Relaxed structures from a DFT study of Gd on Nb's site in LiNbO3 (R3c)

They can include metastable forms and reference structures, such as a clean host or a free molecule. Learned potentials proposed many of the starting structures, and made any amorphous part.

A periodic cell (GdLi38Nb37O114, charge +1, atomic moments summing to 0.9 μB), relaxed in r2SCAN:
190
Lattice="7.7065 10.3818 4.6279 12.8441 -1.4831 -4.6279 -5.1376 11.8649 -4.6279" pbc="T T T"
O 8.434 8.957 -7.726
O 6.032 10.47 -7.741
O 8.878 11.722 -7.381
Li 10.337 8.877 -7.192
Li 5.05 8.827 -6.928
Li 7.631 13.497 -6.778
Nb 10.285 6 -6.259
O 9.525 11.315 -6.26
Nb 2.596 10.388 -6.218
Nb 10.295 14.875 -6.224
Gd 7.459 10.277 -6.121
O 9.56 7.616 -5.41
O 11.707 9.103 -5.38
O -0.899 10.206 -5.351
O 12.186 11.941 -5.364
O 9.609 16.422 -5.362
O 12.172 3.031 -5.345
O 9.285 4.625 -5.348
O 6.792 5.743 -5.342
O 11.912 5.812 -5.318
O 4.292 7.395 -5.306
O 6.486 8.638 -5.26
O 1.575 9.038 -5.337
O 4.266 10.213 -5.346
O 1.912 11.939 -5.345
O 6.9 12.195 -5.309
O 4.137 13.507 -5.333
O 9.284 13.582 -5.295
O 11.964 14.666 -5.348
O 6.803 14.781 -5.325
O 11.858 17.931 -5.337
Li 10.298 2.991 -4.609
Li 2.512 7.407 -4.572
Li 7.698 7.352 -4.583
Li 12.887 7.427 -4.622
Li 0.095 11.774 -4.631
Li 5.093 11.921 -4.561
Li 7.734 16.331 -4.566
Li 12.85 16.33 -4.587
Li 10.38 12.093 -4.529
Nb -2.227 13.423 -4.148
Nb 7.772 4.473 -3.965
Nb 10.252 0.04 -3.915
Nb 12.858 4.464 -3.905
Nb 10.344 8.759 -3.853
Nb 0.026 8.862 -3.939
Nb 5.15 8.854 -3.877
Nb 7.626 13.318 -3.908
Nb 2.58 13.364 -3.907
Nb 12.878 13.375 -3.9
Nb 10.279 17.788 -3.884
Nb 15.391 17.813 -3.896
O 5.841 1.568 -3.083
O 6.034 4.332 -3.06
O 11.162 4.283 -3.051
O 8.391 6.029 -3.057
O -1.685 8.701 -3.07
O 13.694 8.709 -3.054
O 8.569 8.778 -3.147
O 10.895 10.435 -3.148
O -1.497 11.963 -3.15
O 8.692 11.96 -3.089
O -1.829 14.908 -3.056
O 8.579 -0.156 -3.034
O 10.96 1.567 -3.024
O 3.568 3.072 -3.033
O 8.687 3.11 -3.039
O 13.84 3.093 -3.028
O 3.239 5.95 -2.992
O 13.53 6 -3.011
O 11.252 7.443 -2.975
O 0.961 7.502 -3.026
O 3.387 8.676 -3.036
O 0.673 10.412 -3.027
O 5.816 10.436 -3.041
O 16.077 10.441 -3.041
O 3.555 11.999 -3.022
O 13.84 11.985 -3.031
O 0.892 13.185 -3.036
O 11.177 13.167 -3.05
O 16.298 13.185 -3.019
O 3.253 14.904 -3.026
O 8.35 14.938 -3.035
O 13.537 14.894 -3.021
O 0.993 16.436 -3.024
O 11.265 16.412 -3.036
O 16.391 16.449 -3.022
O 6.096 16.462 -3.001
O 3.455 17.637 -3.023
O 8.605 17.64 -3.024
O 13.706 17.612 -3.03
O 10.951 19.354 -3.027
O 6.062 7.511 -2.889
O 5.996 13.218 -2.935
Li 7.718 1.481 -2.294
Li 0.009 5.909 -2.283
Li 15.429 5.936 -2.293
Li 5.098 5.959 -2.256
Li 2.562 10.366 -2.307
Li 7.699 10.381 -2.269
Li 12.82 10.388 -2.316
Li 10.248 14.815 -2.316
Li 15.403 14.853 -2.303
Li 7.696 19.281 -2.287
Li 10.256 5.888 -2.228
Li 0.038 14.857 -2.249
Li 5.12 14.859 -2.249
Nb 5.254 3.099 -1.725
Nb -0.001 2.966 -1.583
Nb 10.283 3.003 -1.58
Nb 2.579 7.442 -1.602
Nb 7.694 7.416 -1.588
Nb 17.963 7.434 -1.588
Nb -0.007 11.893 -1.627
Nb 5.124 11.874 -1.571
Nb 10.254 11.857 -1.621
Nb 15.406 11.864 -1.596
Nb 2.578 16.335 -1.585
Nb 7.713 16.271 -1.606
Nb 12.804 16.334 -1.557
Nb 5.134 20.778 -1.585
Nb 12.9 7.41 -1.544
O 4.292 1.573 -0.806
O 17.286 8.992 -0.752
O 11.936 11.656 -0.767
O 1.898 0.091 -0.663
O 1.696 2.767 -0.671
O 6.83 2.816 -0.735
O 4.467 4.499 -0.728
O 9.574 4.554 -0.732
O 1.539 6.076 -0.722
O 6.744 6.055 -0.683
O 11.877 6.066 -0.682
O 4.234 7.225 -0.701
O 9.387 7.266 -0.734
O 14.561 7.273 -0.695
O 1.867 8.961 -0.712
O 7.034 8.971 -0.722
O 12.159 8.96 -0.728
O 4.119 10.496 -0.716
O 9.276 10.495 -0.732
O 14.423 10.501 -0.722
O 19.606 10.502 -0.672
O 1.639 11.673 -0.723
O 6.809 11.688 -0.713
O 17.103 11.703 -0.739
O 4.438 13.392 -0.664
O 9.574 13.377 -0.731
O 14.738 13.41 -0.714
O 11.841 14.913 -0.724
O 1.584 14.958 -0.715
O 6.699 14.958 -0.676
O 4.247 16.14 -0.695
O 9.377 16.114 -0.699
O 1.884 17.864 -0.718
O 7.039 17.859 -0.736
O 4.144 19.417 -0.726
O 1.669 20.577 -0.735
Li 12.837 13.321 -0.066
Li 2.559 4.51 0.008
Li 5.133 8.902 0.018
Li 10.277 8.908 0.032
Li 15.429 8.921 0.046
Li 2.555 13.343 0.028
Li 7.701 13.347 0.037
Li 5.152 17.813 -0.012
Li 7.728 4.467 0.057
Nb 5.152 5.944 0.735
Nb 10.274 5.954 0.73
Nb 2.554 10.379 0.72
Nb 7.696 10.386 0.721
Nb 12.846 10.385 0.716
Nb 5.134 14.84 0.749
Nb 10.281 14.827 0.715
O 3.459 5.771 1.579
O 5.82 7.487 1.593
O 10.948 7.507 1.596
O 3.547 9.021 1.596
O 8.695 9.043 1.613
O 13.825 9.04 1.61
O 6.021 10.212 1.589
O 11.166 10.227 1.597
O 8.385 11.929 1.601
O 6.13 13.475 1.636
O 8.61 14.626 1.61
O 5.806 16.385 1.643
Li 10.266 11.871 2.178
Li 7.702 7.434 2.349
Li 5.115 11.864 2.323
Li 7.689 10.307 4.581

A periodic cell (GdLi38Nb37O114, charge +3, atomic moments summing to 0.9 μB), relaxed in r2SCAN with forces of up to 0.10 eV/Å left:
190
Lattice="7.7065 10.3818 4.6279 12.8441 -1.4831 -4.6279 -5.1376 11.8649 -4.6279" pbc="T T T"
O 8.669 11.647 -7.888
O 8.488 8.892 -7.721
O 6.098 10.539 -7.577
Li 5.158 8.898 -6.882
Nb 10.383 15.057 -6.44
Nb 10.245 5.958 -6.22
Gd 7.871 10.332 -6.226
Nb 2.545 10.383 -6.218
O 8.173 12.855 -5.902
O 11.37 9.354 -5.563
O 10.08 10.088 -5.501
O 6.797 5.73 -5.357
O -0.912 10.182 -5.354
O 12.161 11.972 -5.395
O 9.378 13.334 -5.442
O 4.176 13.437 -5.35
O 11.882 14.646 -5.376
O 9.552 16.346 -5.351
O 11.836 17.918 -5.367
O 12.176 2.985 -5.326
O 9.284 4.562 -5.341
O 11.93 5.773 -5.33
O 4.387 7.432 -5.331
O 9.547 7.457 -5.276
O 6.601 8.873 -5.292
O 1.539 9.026 -5.339
O 4.203 10.202 -5.334
O 1.861 11.928 -5.339
O 6.787 14.635 -5.235
Li -0.052 11.868 -4.805
Li 10.282 2.937 -4.67
Li 2.555 7.441 -4.599
Li 7.641 7.354 -4.625
Li 12.834 16.323 -4.577
Li 7.701 16.381 -4.618
Li 12.957 7.267 -4.504
Li 10.446 11.807 -4.473
Li 4.857 11.773 -4.442
Nb -2.487 13.41 -4.055
Nb 12.877 4.473 -3.973
Nb 2.652 13.409 -4.012
Nb 10.252 -0.051 -3.903
Nb 7.725 4.449 -3.936
Nb 0.002 8.891 -3.903
Nb 5.203 8.87 -3.946
Nb 12.844 13.351 -3.919
Nb 10.284 17.8 -3.896
Nb 15.403 17.775 -3.92
Nb 10.241 8.791 -3.781
Nb 7.647 13.455 -3.793
O 8.604 11.873 -3.311
Li 12.863 1.473 -3.207
O -1.469 12.031 -3.222
O 5.832 1.539 -3.074
O 3.568 3.094 -3.087
O 13.866 3.091 -3.07
O 6.022 4.282 -3.073
O 11.299 7.444 -3.06
O 3.427 8.675 -3.061
O 13.676 8.689 -3.081
O 8.518 8.773 -3.051
O 16.058 10.442 -3.063
O 5.779 10.496 -3.093
O 11.121 13.117 -3.089
O 0.901 13.301 -3.069
O -1.873 14.925 -3.081
O 3.256 14.917 -3.06
O 13.506 14.893 -3.061
O 6.152 16.422 -3.055
O 11.271 16.423 -3.062
O 3.46 17.609 -3.057
O 8.565 -0.186 -3.036
O 10.953 1.526 -3.033
O 8.701 3.087 -3.019
O 11.207 4.236 -3.019
O 3.232 5.952 -3.026
O 8.38 5.997 -3.046
O 13.552 5.98 -3.037
O 0.966 7.522 -3.045
O 6.097 7.504 -2.966
O -1.691 8.691 -3.036
O 10.953 10.364 -3.001
O 3.508 12.016 -3.033
O 13.808 11.991 -3.045
O 5.983 13.171 -3.035
O 16.29 13.162 -3.047
O 8.479 14.867 -2.97
O 16.4 16.415 -3.031
O 0.973 16.454 -3.034
O 8.594 17.6 -3.037
O 13.727 17.617 -3.036
O 10.953 19.328 -3.018
O 0.636 10.414 -2.945
Li -2.457 10.414 -2.693
Li 7.691 1.477 -2.379
Li 5.099 5.919 -2.366
Li 0.02 5.932 -2.321
Li 10.279 5.875 -2.277
Li 15.417 6.054 -2.31
Li 2.557 10.342 -2.315
Li 7.646 10.43 -2.28
Li 12.867 10.355 -2.31
Li 10.337 14.81 -2.287
Li 15.385 14.822 -2.315
Li -0.018 14.928 -2.288
Li 7.698 19.288 -2.301
Li 5.116 14.866 -2.247
Nb 0.104 12.091 -1.809
Nb -0.02 2.953 -1.667
Nb 5.164 3.012 -1.67
Nb 10.308 2.973 -1.665
Nb 7.7 7.426 -1.607
Nb 12.862 7.407 -1.572
Nb 17.994 7.415 -1.593
Nb 2.608 7.46 -1.647
Nb 5.086 11.847 -1.566
Nb 10.279 11.855 -1.615
Nb 15.412 11.865 -1.602
Nb 2.567 16.328 -1.598
Nb 12.823 16.325 -1.593
Nb 7.691 16.36 -1.566
Nb 5.132 20.74 -1.634
O 4.156 1.614 -0.854
O 1.914 0.059 -0.81
O 1.68 2.826 -0.793
O 6.835 2.806 -0.767
O 1.549 6.079 -0.76
O 9.383 7.234 -0.754
O 9.226 10.504 -0.786
O 14.391 10.489 -0.757
O 9.546 13.385 -0.781
O 11.817 14.93 -0.77
O 4.124 19.383 -0.761
O 4.465 4.517 -0.739
O 9.619 4.486 -0.749
O 6.752 6.019 -0.706
O 11.85 6.041 -0.738
O 4.257 7.241 -0.73
O 14.538 7.233 -0.724
O 6.99 8.941 -0.725
O 12.15 8.945 -0.746
O 1.868 8.954 -0.725
O 17.302 8.962 -0.715
O 4.093 10.48 -0.734
O 19.576 10.528 -0.682
O 1.591 11.677 -0.731
O 6.784 11.68 -0.747
O 11.908 11.696 -0.723
O 17.072 11.676 -0.726
O 4.426 13.403 -0.731
O 14.725 13.401 -0.725
O 1.555 14.969 -0.733
O 6.693 14.957 -0.741
O 4.236 16.139 -0.72
O 9.367 16.162 -0.716
O 1.869 17.86 -0.736
O 6.982 17.865 -0.706
O 1.672 20.599 -0.71
Li 2.561 4.489 -0.197
Li 7.754 4.445 0.001
Li 5.108 8.921 0.027
Li 10.271 8.911 0.017
Li 15.409 8.908 0.014
Li 7.689 13.346 -0.004
Li 2.563 13.363 0.04
Li 12.831 13.362 -0.02
Li 5.108 17.814 0.024
Nb 5.246 5.964 0.634
Nb 10.281 5.919 0.707
Nb 2.534 10.378 0.711
Nb 7.694 10.366 0.701
Nb 12.857 10.37 0.702
Nb 5.132 14.846 0.722
Nb 10.257 14.831 0.684
O 3.467 5.869 1.548
O 8.693 9.003 1.549
O 11.168 10.176 1.541
O 8.57 14.645 1.545
O 5.83 7.483 1.586
O 10.969 7.457 1.562
O 13.824 9.005 1.587
O 3.558 9.053 1.593
O 6.02 10.205 1.59
O 8.387 11.913 1.556
O 6.108 13.447 1.578
O 5.815 16.352 1.626
Li 10.298 11.849 2.23
Li 7.734 7.416 2.337
Li 5.1 11.856 2.321
Li 7.77 10.392 4.584

A periodic cell (GdLi38Nb37O114, charge +4), relaxed in r2SCAN with forces of up to 0.14 eV/Å left:
190
Lattice="7.7065 10.3818 4.6279 12.8441 -1.4831 -4.6279 -5.1376 11.8649 -4.6279" pbc="T T T"
O 8.405 8.867 -7.696
O 6.102 10.461 -7.664
O 8.819 11.623 -7.409
Li 10.246 8.696 -7.126
Li 7.689 13.365 -6.792
O 9.821 11.058 -6.51
Nb 10.294 5.93 -6.247
Nb 2.64 10.358 -6.217
Nb 10.282 14.835 -6.206
Gd 7.546 10.136 -6.037
O 9.596 7.557 -5.482
O 4.92 7.669 -5.53
O 6.201 8.398 -5.469
O 12.152 3.025 -5.358
O 6.86 5.71 -5.394
O 11.738 9.082 -5.365
O -0.921 10.23 -5.353
O 1.936 11.931 -5.373
O 12.16 11.929 -5.373
O 9.297 4.563 -5.338
O 11.932 5.776 -5.331
O 1.611 9.041 -5.299
O 4.282 10.228 -5.266
O 6.973 12.069 -5.289
O 4.123 13.492 -5.314
O 9.283 13.527 -5.305
O 6.802 14.726 -5.315
O 11.965 14.663 -5.347
O 9.616 16.399 -5.336
O 11.856 17.938 -5.329
Li 0.143 11.783 -4.781
Li 12.883 16.344 -4.756
Li 10.287 2.949 -4.581
Li 7.728 7.291 -4.591
Li 12.897 7.389 -4.619
Li 5.123 11.936 -4.587
Li 7.728 16.311 -4.599
Li 15.417 20.655 -4.569
Li 2.382 7.397 -4.487
Li 10.342 12.078 -4.526
Nb 7.769 4.439 -3.953
Nb -0.04 8.831 -3.995
Nb 12.853 13.235 -3.988
Nb 15.461 17.73 -3.965
Nb 10.296 -0.005 -3.883
Nb 12.816 4.435 -3.879
Nb 10.369 8.811 -3.919
Nb 2.559 13.315 -3.92
Nb 7.624 13.292 -3.923
Nb 10.257 17.78 -3.899
Nb 5.061 8.967 -3.746
O 8.48 9.014 -3.639
O 13.735 17.507 -3.182
O 5.807 1.555 -3.057
O 3.23 6.051 -3.069
O 8.367 6.069 -3.098
O -1.701 8.642 -3.096
O 13.693 8.686 -3.074
O 10.915 10.45 -3.125
O 0.498 10.492 -3.056
O 8.723 12.005 -3.054
O 0.809 13.127 -3.073
O 11.201 13.184 -3.05
O 13.624 14.815 -3.071
O -1.89 14.902 -3.07
O 3.23 14.868 -3.056
O 16.421 16.366 -3.062
O 3.453 17.593 -3.069
O 8.616 -0.189 -3.02
O 10.963 1.547 -3.009
O 3.567 3.11 -3.046
O 8.679 3.092 -3.023
O 13.826 3.084 -3.022
O 6.044 4.321 -3.04
O 11.132 4.264 -3.044
O 13.501 5.99 -3.024
O 0.964 7.551 -3.025
O 6.062 7.56 -2.96
O 3.356 8.737 -3.042
O 16.072 10.416 -3.029
O 5.879 10.477 -3.043
O 3.531 11.973 -3.01
O 13.844 11.961 -3.026
O 16.316 13.145 -3.018
O 5.983 13.202 -2.963
O 8.354 14.937 -3.039
O 0.967 16.414 -3.041
O 6.093 16.466 -3.005
O 8.594 17.647 -3.032
O 10.946 19.357 -3.032
O 11.171 7.475 -2.949
O 11.268 16.476 -2.942
O -1.983 12.035 -2.788
Li 12.822 19.164 -2.69
Li 7.711 1.44 -2.3
Li 0.009 5.923 -2.282
Li 15.406 5.916 -2.27
Li 5.07 5.967 -2.328
Li 2.519 10.37 -2.274
Li 7.757 10.389 -2.32
Li 12.829 10.354 -2.29
Li -0.019 14.823 -2.347
Li 10.236 14.826 -2.324
Li 15.501 14.776 -2.307
Li 5.112 14.854 -2.324
Li 7.682 19.271 -2.334
Li 10.231 5.891 -2.245
Nb 12.979 16.099 -1.79
Nb 5.239 3.076 -1.713
Nb 10.283 2.974 -1.569
Nb 7.652 7.348 -1.592
Nb 2.537 7.399 -1.565
Nb 12.878 7.4 -1.564
Nb 18 7.41 -1.595
Nb 0.071 11.85 -1.627
Nb 15.43 11.834 -1.572
Nb 5.118 11.894 -1.554
Nb 10.283 11.859 -1.616
Nb 7.714 16.243 -1.647
Nb 2.558 16.287 -1.641
Nb 5.121 20.788 -1.624
O 9.576 4.539 -0.752
O 9.361 7.276 -0.775
O 7.063 8.979 -0.799
O 1.904 17.835 -0.801
O 7.049 17.877 -0.761
O 4.159 19.386 -0.765
O 1.875 0.08 -0.672
O 4.236 1.552 -0.73
O 6.8 2.79 -0.72
O 1.66 2.876 -0.734
O 4.443 4.498 -0.737
O 6.73 6.029 -0.695
O 1.533 6.057 -0.716
O 11.862 6.053 -0.7
O 4.231 7.224 -0.73
O 14.536 7.257 -0.698
O 1.864 8.973 -0.738
O 12.171 8.961 -0.732
O 17.339 8.971 -0.733
O 4.122 10.489 -0.726
O 9.284 10.509 -0.738
O 14.438 10.481 -0.699
O 1.658 11.687 -0.709
O 6.803 11.7 -0.715
O 11.954 11.668 -0.75
O 17.113 11.67 -0.72
O 4.418 13.396 -0.675
O 9.627 13.417 -0.731
O 14.74 13.393 -0.701
O 1.592 14.916 -0.742
O 6.716 14.944 -0.69
O 11.884 15.017 -0.711
O 4.252 16.115 -0.727
O 9.381 16.144 -0.717
O 1.687 20.567 -0.739
O 19.645 10.496 -0.644
Li 5.161 17.797 -0.061
Li 7.739 4.431 0.043
Li 2.55 4.567 0.046
Li 5.153 8.89 0.012
Li 10.276 8.9 0.005
Li 15.457 8.897 0.03
Li 7.733 13.332 -0.031
Li 12.834 13.314 -0.032
Li 2.588 13.333 0.072
Nb 2.683 1.718 0.316
Nb 5.11 5.924 0.737
Nb 10.275 5.945 0.705
Nb 2.573 10.333 0.743
Nb 7.685 10.374 0.692
Nb 12.862 10.35 0.716
Nb 5.101 14.883 0.685
Nb 10.259 14.853 0.706
O 3.437 5.766 1.586
O 5.818 7.464 1.573
O 10.931 7.506 1.571
O 3.543 8.986 1.605
O 8.685 9.036 1.591
O 13.833 9.034 1.642
O 6.01 10.185 1.556
O 11.161 10.211 1.582
O 8.37 11.929 1.575
O 6.098 13.445 1.6
O 8.605 14.651 1.595
O 5.837 16.351 1.62
Li 10.258 11.876 1.926
Li 7.713 7.394 2.294
Li 5.068 11.805 2.307
Nb 7.543 13.354 2.937

A periodic cell (GdLi16Nb15O48, charge +4), relaxed in r2SCAN with forces of up to 0.20 eV/Å left:
80
Lattice="-5.1376 -8.8986 0 -10.2753 0 0 -5.1376 -2.9662 -9.2559" pbc="T T T"
Nb -18.051 -10.487 -8.599
Nb -12.901 -10.352 -8.562
Nb -15.338 -5.962 -8.612
Nb -10.298 -5.896 -8.568
O -6.762 -6.195 -7.784
O -6.907 -2.958 -7.819
O -14.583 -10.589 -7.681
O -9.437 -10.512 -7.709
O -17.238 -8.898 -7.676
O -14.412 -7.369 -7.68
O -11.97 -6.189 -7.7
O -14.587 -4.498 -7.694
O -9.237 -7.181 -7.618
O -9.689 -4.37 -7.634
O -11.932 -2.844 -7.632
O -12.148 -8.955 -7.524
Li -10.24 -8.777 -7.292
Li -7.822 -4.571 -7.298
Li -12.713 -4.538 -7.01
Li -15.368 -8.98 -6.932
Nb -7.572 -7.578 -6.451
Gd -5.3 -3.12 -6.41
Nb -12.974 -7.365 -6.271
Nb -10.266 -2.922 -6.216
O -7.866 -5.601 -5.556
O -6.583 -4.853 -5.465
O -16.08 -10.27 -5.365
O -8.788 -8.717 -5.415
O -11.177 -7.478 -5.37
O -13.588 -5.808 -5.388
O -11.439 -4.226 -5.351
O -13.832 -8.743 -5.303
O -16.323 -7.628 -5.338
O -8.644 -3.106 -5.275
O -3.498 -2.795 -4.999
Li -7.574 -10.123 -4.672
Li -10.474 -5.714 -4.58
Li -5.175 -6.035 -4.511
Li -7.944 -1.454 -4.479
O -4.627 -2.3 -4.179
Nb -10.289 -8.518 -4.031
Nb -15.424 -8.883 -3.895
Nb -12.828 -4.478 -3.831
Nb -7.777 -4.417 -3.758
O -11.87 -9.124 -3.174
O -4.176 -1.331 -3.213
O -6.851 -9.128 -3.061
O -4.303 -4.678 -3.087
O -9.508 -4.644 -3.094
O -6.973 -2.858 -3.085
O -14.767 -7.345 -3.014
O -9.488 -7.232 -3.04
O -11.855 -5.885 -3.047
O -9.276 -1.348 -3.033
O -6.799 -5.787 -2.948
O -12.177 -2.978 -2.894
Li -12.872 -7.436 -2.33
Li -10.273 -2.963 -2.347
Li -7.648 -7.438 -2.246
Li -5.16 -3.077 -2.209
Nb -5.132 -5.929 -1.58
Nb -7.678 -1.48 -1.641
Nb -2.491 -1.476 -1.559
Nb -10.31 -5.928 -1.536
O -13.536 -8.816 -0.787
O -8.458 -8.831 -0.848
O -10.968 -4.359 -0.764
O -8.664 -2.877 -0.802
O -11.288 -7.316 -0.739
O -6.174 -7.273 -0.722
O -13.741 -6.072 -0.701
O -8.626 -6.073 -0.686
O -5.808 -4.369 -0.72
O -3.596 -2.796 -0.734
O -11.129 -1.62 -0.677
O -6.039 -1.636 -0.73
Li -5.171 -8.834 -0.163
Li -12.849 -4.386 -0.131
Li -10.273 -8.884 -0.003
Li -7.65 -4.443 -0.027

A periodic cell (GdLi16Nb15O48, charge +4), relaxed in r2SCAN with forces of up to 0.35 eV/Å left:
80
Lattice="-5.1376 -8.8986 0 -10.2753 0 0 -5.1376 -2.9662 -9.2559" pbc="T T T"
Nb -18.019 -10.418 -8.626
Nb -12.793 -10.387 -8.628
Nb -15.424 -5.892 -8.625
Nb -10.268 -5.932 -8.482
O -12.23 -8.832 -7.781
O -6.789 -6.176 -7.779
O -11.804 -2.786 -7.784
O -14.536 -10.505 -7.678
O -9.371 -10.477 -7.679
O -17.233 -8.852 -7.683
O -14.461 -7.343 -7.678
O -14.669 -4.44 -7.691
O -6.783 -2.875 -7.691
O -9.254 -7.226 -7.518
O -11.902 -6.184 -7.521
O -9.674 -4.412 -7.497
Li -10.313 -8.831 -7.204
Li -12.763 -4.455 -7.226
Li -7.739 -4.506 -7.207
Li -15.407 -8.903 -6.953
Nb -7.573 -7.614 -6.353
Nb -13.081 -7.429 -6.344
Nb -10.173 -2.748 -6.345
Gd -5.133 -2.969 -6.235
O -11.212 -8.248 -5.528
O -7.81 -5.587 -5.521
O -11.824 -3.967 -5.537
O -11.186 -9.752 -5.429
O -6.517 -4.807 -5.442
O -13.133 -3.231 -5.431
O -16.113 -10.277 -5.334
O -13.879 -8.817 -5.342
O -8.632 -8.721 -5.27
O -16.259 -7.617 -5.331
O -13.531 -5.96 -5.275
O -8.673 -3.103 -5.27
Li -17.866 -10.337 -4.533
Li -12.946 -10.298 -4.531
Li -15.435 -6.059 -4.527
Li -10.257 -5.936 -4.359
Nb -15.411 -8.896 -3.876
Nb -10.181 -8.911 -3.76
Nb -12.896 -4.518 -3.767
Nb -7.734 -4.357 -3.762
O -9.525 -7.264 -3.137
O -11.796 -5.912 -3.146
O -9.485 -4.614 -3.132
O -4.394 -4.583 -3.122
O -6.901 -2.795 -3.115
O -4.108 -1.522 -3.131
O -6.829 -9.133 -3.023
O -14.763 -7.325 -3.021
O -9.234 -1.348 -3.02
O -11.848 -9.023 -2.91
O -6.802 -5.745 -2.916
O -12.167 -3.028 -2.908
Li -12.846 -7.427 -2.339
Li -7.691 -7.406 -2.347
Li -10.287 -2.952 -2.334
Li -5.128 -2.974 -2.182
Nb -10.276 -5.934 -1.575
Nb -5.145 -5.921 -1.58
Nb -7.691 -1.484 -1.583
Nb -2.576 -1.49 -1.58
O -8.473 -8.862 -0.76
O -11.283 -7.288 -0.774
O -8.594 -6.132 -0.779
O -13.711 -6.043 -0.767
O -10.945 -4.378 -0.775
O -8.651 -2.899 -0.768
O -13.554 -8.835 -0.721
O -6.122 -7.326 -0.73
O -3.582 -2.817 -0.656
O -11.154 -1.643 -0.722
O -5.787 -4.401 -0.649
O -6.057 -1.688 -0.636
Li -12.798 -4.404 -0.052
Li -15.417 -8.906 -0.028
Li -10.344 -8.876 -0.039
Li -7.687 -4.51 -0.041

A periodic cell (GdLi16Nb15O48, charge +2), relaxed in r2SCAN with forces of up to 0.39 eV/Å left:
80
Lattice="-5.1376 -8.8986 0 -10.2753 0 0 -5.1376 -2.9662 -9.2559" pbc="T T T"
Li -12.801 -7.426 -9.218
Li -10.209 -3.047 -9.236
Li -5.229 -3.167 -9.098
Nb -17.835 -10.497 -8.648
Nb -15.385 -6.002 -8.593
Nb -10.248 -5.962 -8.552
Nb -12.84 -10.403 -8.456
O -6.845 -6.206 -7.802
O -11.711 -2.898 -7.751
O -17.181 -8.923 -7.669
O -14.406 -7.357 -7.698
O -11.953 -6.127 -7.746
O -14.786 -4.487 -7.691
O -14.508 -10.564 -7.588
O -12.13 -8.836 -7.643
O -9.281 -7.316 -7.626
O -9.577 -4.428 -7.641
O -6.756 -2.883 -7.633
Li -7.715 -4.551 -7.25
O -8.972 -10.761 -7.135
Li -12.858 -4.434 -7.073
Li -15.301 -8.917 -6.872
Li -10.318 -8.882 -6.756
Nb -7.577 -7.605 -6.416
Nb -12.841 -7.365 -6.259
Nb -10.22 -2.959 -6.195
Gd -5.302 -3.198 -5.901
O -13.494 -2.519 -5.946
O -13.543 -5.743 -5.506
O -7.986 -5.718 -5.454
O -16.268 -7.641 -5.372
O -6.681 -4.99 -5.407
O -16.02 -10.317 -5.302
O -11.055 -10.102 -5.274
O -13.824 -8.689 -5.305
O -8.707 -8.592 -5.303
O -11.198 -7.461 -5.335
O -11.314 -4.308 -5.346
O -8.59 -3.146 -5.255
Li -12.897 -10.289 -4.594
Li -7.669 -10.213 -4.594
Li -15.358 -6.053 -4.593
Li -10.392 -5.941 -4.505
Nb -12.806 -4.452 -3.98
Nb -15.404 -8.877 -3.904
Nb -10.388 -8.907 -3.929
Nb -7.778 -4.408 -3.706
O -4.414 -4.246 -3.727
O -12.239 -2.841 -3.151
O -14.76 -7.215 -3.059
O -9.674 -7.212 -3.099
O -9.518 -4.599 -3.057
O -6.804 -9.022 -3.033
O -6.971 -2.859 -3.048
O -9.273 -1.315 -3.007
O -4.161 -1.268 -3.028
O -12.005 -8.999 -2.917
O -12.051 -5.775 -2.941
O -6.811 -5.794 -2.85
Li -7.839 -7.468 -2.376
Li -12.917 -7.38 -2.354
Li -5.089 -2.95 -2.32
Li -10.37 -2.929 -2.292
Nb -10.227 -5.981 -1.586
Nb -7.704 -1.468 -1.571
Nb -2.586 -1.463 -1.624
Nb -5.2 -6.064 -1.513
O -10.974 -4.429 -0.799
O -5.744 -4.405 -0.781
O -8.684 -2.889 -0.779
O -3.58 -2.848 -0.772
O -11.184 -1.716 -0.783
O -8.36 -8.821 -0.706
O -11.231 -7.382 -0.72
O -8.586 -6.128 -0.697
O -6.043 -1.667 -0.712
O -13.615 -8.874 -0.594
O -6.049 -7.382 -0.57
O -13.762 -6.166 -0.635
Li -12.823 -4.433 -0.13
